Simulation summary

DFT-PBEsol predicts that Hf2ZrTiO8 (Pm) has a heat of formation of -3.39 eV atom⁻¹.
PET-OMAD-S (machine-learned potential) gives Ca5CdO6 (Cm) (-1.5% uniaxial strain along [100]) a cell volume per atom of 15.8 A^3/atom.
DFT-PBEsol predicts that Ti2TaVO8 (Pmm2, orthorhombic) has a cell volume per atom of 17.1 A^3/atom.
GW (G0W0@PBE) predicts that sodium nitrate (R3m, rhombohedral) has a calculated E_gap of 6.46 eV.
In experiments on RhAl (Pm-3m), the formation enthalpy is -212.7 kJ/mol (powder, direct synthesis calorimetry). SevenNet-l3i5 (machine-learned potential) predicts that RhAl (P-6m2) has a heat of formation of -0.87 eV atom⁻¹.
LDA (VWN) predicts that Hf2VC3 (C2/m, monoclinic) (remark: doubtful: it includes the strain energy of another functional's geometry) has a ΔE vs. P2/m order of -47.37 meV/atom.
PET-OMat-S (machine-learned potential) predicts that In5Al2N7 (C2) (+1.6% biaxial strain in the (001) plane) has an E(ε) − E(0) of 4.937 meV/atom and an average of the two in-plane principal stresses (tension taken as positive) of 3.385 GPa.
DFT (LDA) gives YScTa2O8 (P2, monoclinic) a heat of formation of -3.61 eV atom⁻¹.
When Ag3Sn (Pmmn) is measured, the band gap is 0 eV (a metal, no gap). rSCAN gives Ag3Sn (Pm-3m, cubic) a calculated E_gap of 0.00 eV.
DFT-PBEsol gives Zr3CN (R-3, rhombohedral) (-3% biaxial strain in the (0001) plane) a strain along the (0001) plane normal of 2.211 %.
DFT-PBE gives a two-dimensional structure of molybdenum disulfide an average distance from each atom to its closest neighbor of 2.412 Å, a vertical distance between the top and bottom atoms of 3.125 Å, a lattice constant a of 3.184 Å and a Mo-site bond length averaged over the 6 nearest neighbours of 2.412 Å.
DFT-PBEsol predicts that ZrGeSi2O8 (P3m1, trigonal) has a harmonic mean of the directional hole effective masses of 1.832 m_0.
PBE+D3(BJ) predicts that TlSbO2 (P4mm, tetragonal) has a lowest q = 0 optical phonon frequency ν_opt (minus sign if imaginary) of 79.51 1/cm, an ε_∞ (isotropic average) of 7.412 and a direction-averaged n(0) of 2.723.
DFT (r2SCAN) gives a two-dimensional structure of SnReS4 a heat of formation of -0.24 eV atom⁻¹.
PET-OMat-S (machine-learned potential) gives Al2CoCu (P4/mmm, tetragonal) (remark: without LO-TO splitting) a highest-frequency Γ mode without LO–TO splitting of 354 1/cm.
rev-vdW-DF2 predicts that CsCl-type ScCu has a density of electronic states g(E) within roughly 0.2 eV on either side of the Fermi level of 0.681 states/eV per atom, a Fermi-surface average of v_F of 4.887 10⁵ m/s, a G_VRH of 41.58 GPa, a polycrystalline Young's modulus (Hill) of 108.7 GPa, an elastic tensor component C11 of 135.8 GPa and an elastic tensor component C12 of 73.16 GPa.
DFT-PBE gives SrAs2O6 (P-31m, trigonal) (at 2 GPa) a calculated minimum vertical band gap of 4.247 eV.
r2SCAN+D3(BJ) gives B4AsN3 (P-43m) a calculated minimum vertical band gap of 0.803 eV.
MACE-MPA-0 (machine-learned potential) gives IrCoAl4 (Cmmm) a heat of formation of -0.55 eV atom⁻¹.
SCAN gives Ti2PtAu (P4/mmm, tetragonal) (on the lattice of Ti2PtCu) a density of electronic states g(E) within roughly 0.2 eV on either side of the Fermi level of 1.246 states/eV per atom.
DFT-PBE gives Zn4ReGa (F-43m) a heat of formation of 0.25 eV atom⁻¹.
DFT-PBEsol predicts that NaCl-type lanthanum arsenide (remark: doubtful) has a density of electronic states g(E) within roughly 0.2 eV on either side of the Fermi level of 0.115 states/eV per atom.
PBE0@PBE gives InGa5P6 (Cm) a calculated minimum vertical band gap of 2.600 eV.
DFT-PBE gives Al2AsSb (P3m1, trigonal) (+2% uniaxial strain along [0001]) (remark: doubtful: the gap is so narrow that the bands may be inverted) a harmonic mean of the directional hole effective masses of 0.177 m_0.